Calculated properties

## ordered Hf₀.₈Zr₀.₂Se₂ (P-3m1, #164)
HSE06@PBE results
computed energy band gap: 0.95 eV

## ZrS₂, 2D sheet, uniaxial strain εyy = +1.2%, y in-plane and ⊥ shortest lattice vector
HSE06@PBE results
computed energy band gap: 2.11 eV

## ordered Si₀.₅Sn₀.₅ (Pm, #6)
DFT (PBE) results
computed energy band gap: 0.00 eV

## In₄GeO₈ (C2/m, #12)
HSE06@PBE results
computed energy band gap: 2.61 eV

## AlB5N6 (Amm2)
PBE0@PBE results
computed energy band gap: 4.61 eV

## wurtzite AlSb (P6₃mc, #186)
GW (G₀W₀@PBE) results
computed energy band gap: 1.57 eV
experiment: AlSb (F-43m): band gap 1.6 eV (300 K)

## ordered RbBr₀.₅I₀.₅ (P4/mmm, #123), keeping the Cs₂BrI lattice
HSE06@PBE results
computed energy band gap: 3.89 eV

## MgZrO3 (I4/mcm)
HSE06@PBE results
computed energy band gap: 3.55 eV

## ordered In₀.₅Ga₀.₅N (P3m1, #156)
GW (G₀W₀@PBE) results
computed energy band gap: 0.95 eV
experiment: In0.5Ga0.5N (alloy, wurtzite, P63mc): band gap 1.75 eV (film, 295 K, optical absorption)

## Cs₂Pb₂Cl₃Br₃ (P4mm, #99)
PBEsol+D3(BJ) results
computed energy band gap: 1.88 eV
experiment: CsPbBr1.5Cl1.5 (alloy, Pnma): band gap 2.6 eV (diffuse reflectance)

## HfZrO4 (P-4m2), +1.6% uniaxial strain along [001]
HSE06@PBE results
computed energy band gap: 6.36 eV

## InAlB₂N₄ (Pm, #6), +1% biaxial strain parallel to (010)
optB88-vdW results
computed energy band gap: 0.72 eV

## baddeleyite-type TiO₂ (P2₁/c, #14), under +3% shear between [001] and [010]
PW91 results
computed energy band gap: 2.27 eV
experiment: unstrained TiO2 (phase not stated): band gap 3.15 eV (approximate)

## SnMgO₂ (P4mm, #99), pressure: 4 GPa
HSE06 hybrid DFT results
computed energy band gap: 1.67 eV

## CdI2-type SnSe₂, -2% biaxial strain parallel to (0001)
HSE06@PBE results
computed energy band gap: 1.00 eV
experiment: unstrained SnSe2 (CdI2 type (C6), P-3m1): band gap 1.0 eV (indirect)

## Ti₃NbN₄ (Pm-3m, #221)
WC results
computed energy band gap: 0.00 eV

## ordered Sn₀.₅Ge₀.₅Se (Pmn2₁, #31), +1.6% biaxial strain parallel to (010)
HSE06 hybrid DFT results
computed energy band gap: 1.06 eV

## AgH4GaO4 (P2/m)
PBE+D3 results
computed energy band gap: 0.89 eV

## FeC₂N₂S₂ (P-1, #2)
rVV10 results
computed energy band gap: 0.37 eV
experiment: FeC2N2S2 (C2/m): band gap 3.2 eV (powder, diffuse reflectance)

## Na3PS4 (P-421c), at 3 GPa
DFT (PBEsol) results
computed energy band gap: 1.90 eV
experiment: Na3PS4 (P-421c) at ambient pressure: band gap 4.05 eV (powder, UV-vis diffuse reflectance)

## NaBaSnBiO₆ (F-43m, #216)
revPBE results
computed energy band gap: 0.00 eV

## ordered AlSe₀.₅S₀.₅ (P6₃mc, #186)
HSE06@PBE results
computed energy band gap: 1.92 eV

## CTa₂ (P-3m1, #164), keeping the CV₂ lattice
DFT-LDA results
computed energy band gap: 0.00 eV
experiment: unstrained CTa2 (hexagonal L'3 type, P63/mmc): band gap 0 eV (a metal, no gap)

## InGa₅SbAs₅ (P3m1, #156)
HSE06 hybrid DFT results
computed energy band gap: 0.44 eV